Calculated properties

crystal & symmetry & system & theory & remark & result & expt. \\
\hline
L12 Pd₃Ag & - & - & GGA-PBEsol & - & lowest zone-center optical phonon frequency (negative if imaginary) 146.6 cm^-1; electron-phonon coupling parameter 0.238; average distance an electron travels between collisions at 300 K 19.22 nm & - \\
carborundum & Cmmm, no. 65 & pressurized to 4 GPa & vdW-DF3-opt2 & - & calculated VBM–CBM gap 0.00 eV & SiC (phase not stated) at ambient pressure: band gap = 2.3 eV (298 K, one of two polymorphs) \\
Co₄Ni & Immm, no. 71 & - & r2SCAN+rVV10 & - & E_f -0.01 eV atom⁻¹ & - \\
NiAs-type TiAs & P63/mmc & at 2 GPa & r2SCAN+rVV10 & - & calculated VBM–CBM gap 0.00 eV & - \\
In₄Sb₃Se & Pmm2, no. 25 & - & r²SCAN & - & ρ_calc 6.763 g/cm^3; average nearest-neighbour interatomic distance 3.003 Å; lattice constant a 4.206 Å; cell parameter along the b axis 7.254 Å; unit cell dimension c 7.271 Å; average nearest-neighbor distance at the 6-coordinate In site 3.029 Å & - \\
PNS & I2₁2₁2₁, no. 24 & - & r²SCAN & without LO-TO splitting & top zone-centre optical mode 1125 cm^-1 & - \\
Ba₂CdTe₂F₂ & P-4m2, no. 115 & in the unit cell of Ba₂ZnTe₂F₂ & PBE0 & - & calculated VBM–CBM gap 3.40 eV & - \\
cristobalite-like boron orthophosphate & - & pressurized to 12 GPa & vdW-DF3-opt1 & - & atomic volume 8.9 Å3/atom & BPO4 (I-4) at ambient pressure: volume = 10.38 Å³/atom (diffraction) \\